DFT results

When Al₂BeTe₄ [I4̄, #82] is calculated with r2SCAN, the lowest zone-center optical phonon frequency (negative if imaginary) is 74.95 1/cm, the Tr(κ_L)/3 at room temperature is 9.769 W/mK, the κ_L (⊥ c, 300 K) is 9.734 W/mK, the lattice thermal conductivity in the c direction at room temperature is 9.841 W/mK and the isotopically pure lattice thermal conductivity κ_pure at room temperature, averaged over x, y and z is 10.62 W/mK.
When Ge3Sn [P3m1] is calculated with r2SCAN, the D(E) averaged from about 0.2 eV below to about 0.2 eV above E_F is 0.048 states/eV per atom.
When Bi₄Y₄GdLa₃ [C2/m, #12] is calculated with PBEsol, the average distance from La to its 8 nearest neighbors is 3.273 Å and the average distance from Gd to its 8 nearest neighbors is 3.258 Å.
We ran HSE06+D3 on CuCN [P6mm] (on the lattice of AuCN) and found that its computed energy gap is 3.1 eV.
When CuPt [Pm3̄m, #221] is calculated with LDA, the heat of formation is -0.1 eV per atom.
When Al₂Y₆O [Fm3̄m, #225] is calculated with r2SCAN, the D(E) averaged from about 0.2 eV below to about 0.2 eV above E_F is 0.862 states/eV per atom.
When V₄Ta₂N₃ [C2/m, #12] is calculated with HSE06, the D(E) averaged from about 0.4 eV below to about 0.4 eV above E_F is 0.389 states/eV per atom, the modulus of rigidity (Hill average) is 134.1 GPa, the E_VRH is 350.4 GPa, the highest Γ-point phonon frequency of the simulation cell is 745.6 1/cm, the formation energy referenced to the P3̄1m phases of Ta₂N and V₂N is 60.02 meV per atom and the ν_VRH is 0.306.
When Hf2ScN [P63/mmc] (-2.4% uniaxial strain along [11-20]) is calculated with r²SCAN+SOC, the D(E) averaged from about 0.2 eV below to about 0.2 eV above E_F is 0.805 states/eV per atom.
We ran r2SCAN on Al₃NiPt₂ [R3m, #160] (under biaxial strain of -0.5% in the (112̄0) plane) and found that its computed energy gap is 0.0 eV.
When ordered Ga₀.₂₅Al₀.₇₅P₀.₅As₀.₅ [Pmm2, #25] (under 3 GPa) is calculated with HSE06, the computed energy gap is 2.0 eV.
We ran PET-OMat-S (machine-learned potential) on CaSi₃Ge [Fmm2, #42] and found that its cell volume per atom is 20 Å³/atom.
We ran PBEsol on Hf₂N (dihafnium nitride) [Pnnm, #58] and found that its D(E) averaged from about 0.2 eV below to about 0.2 eV above E_F is 0.430 states/eV per atom, its polarization-averaged intraband plasma energy is 3.951 eV, its mean ρ_0 × λ over crystal directions is 15.31 10⁻¹⁶ Ω m² and its energy per atom referenced to the P3̄m1 structure is -15.75 meV per atom.
When CrRbS₂ [R3m, #160] (under biaxial strain of +1% in the (101̄0) plane) is calculated with PBEsol0 (remark: without LO-TO splitting), the highest phonon wavenumber at q = 0 (without LO–TO splitting) is 353 1/cm.
When In3Ga3Sb2As4 [Cm] is calculated with HSE06, the cell volume per atom is 28 Å³/atom.
We ran r2SCAN on CaTa₂O₆ (calcium metatantalate) [C2/m, #12] (remark: doubtful) and found that its hole effective mass m_h* harmonically averaged over directions is 1.421 m0.
When PdZr [P4/nmm, #129] is calculated with PET-OMat-S (machine-learned potential), the bulk elastic modulus is 111 GPa.
When CuNa₄KO₂Se [P4/mmm, #123] (+3% [001] uniaxial strain, lateral dimensions fixed) is calculated with N12, the E_strain is 3.479 meV per atom and the stress along the uniaxial loading direction (positive for tension) is 1.843 GPa.
We ran PBEsol on AlIn₂BN₄ [I4̄, #82] (under uniaxial strain of +1% in the [110] direction) and found that its computed direct gap E_g,dir is 1.414 eV.
When Cu₂TaTiGe₄ [P4mm, #99] is calculated with r2SCAN, the phonon-limited basal-plane resistivity at room temperature is 13.55 μΩ-cm, the ρ_ph(300 K) along c is 56.93 μΩ-cm, the electron-phonon coupling parameter is 0.159 and the electronic MFP λ_e (T = 300 K) is 17.20 nm.
When Al₃B₂P₄Sb [R3m, #160] (in the Al₃B₂As₄Sb lattice) is calculated with PBEsol, the computed energy gap is 0.0 eV.
We ran r²SCAN+rVV10 on PbSn₄SeTe₄ [R3m, #160] and found that its cell volume per atom is 31 Å³/atom.
When TaCa₃N₃ [Cmcm, #63] is calculated with r2SCAN (remark: doubtful), the hole effective mass m_h* harmonically averaged over directions is 0.533 m0.
When PbAg₂SrCl₆ [R3̄, #148] is calculated with PBEsol (remark: without LO-TO splitting), the highest phonon wavenumber at q = 0 (without LO–TO splitting) is 227 1/cm.
We ran PBEsol on ordered YTlTe₁.₅S₀.₅ [Cm, #8] and found that its cell volume per atom is 31 Å³/atom.
We ran r2SCAN on T′-lanthanum cuprate (-2.25% biaxial strain in (100), no Poisson relaxation) (remark: without LO-TO splitting) and found that its highest phonon wavenumber at q = 0 (without LO–TO splitting) is 514 1/cm. As measured, unstrained La2CuO4 (Cmce) has a highest zone-centre phonon of 684 cm⁻¹ (10 K, infrared reflectance with Kramers-Kronig analysis).
We ran HSE06 on Ga₂BaGe₂ [I4/mmm, #139] and found that its heat of formation is -0.4 eV per atom.
When Cu2AlGaS4 [I-4] is calculated with EV93, the relative permittivity ε_r (electronic contribution, averaged over directions) is 6.672 and the directionally averaged long-wavelength refractive index is 2.583.
We ran r2SCAN on Rh3CuNi4 [P4/mmm] (on the lattice of Rh3CuAl4) and found that its magnetic moment per atom is 0.9 μB/atom.
We ran QSGW on RhCsSe₂ [R3m, #160] and found that its computed energy gap is 2.1 eV.
We ran PBEsol on ordered Mg₂Pd₃Sb₀.₅As₀.₅ [C2/m, #12] and found that its bulk elastic modulus is 119 GPa.
When Ga₂FeTe₄ [P4̄2m, #111] is calculated with HSE06 (remark: not the ground state), the cell volume per atom is 31 Å³/atom.
We ran HSE06 on IrCuZnAl [I-4m2] and found that its computed energy gap is 0.0 eV.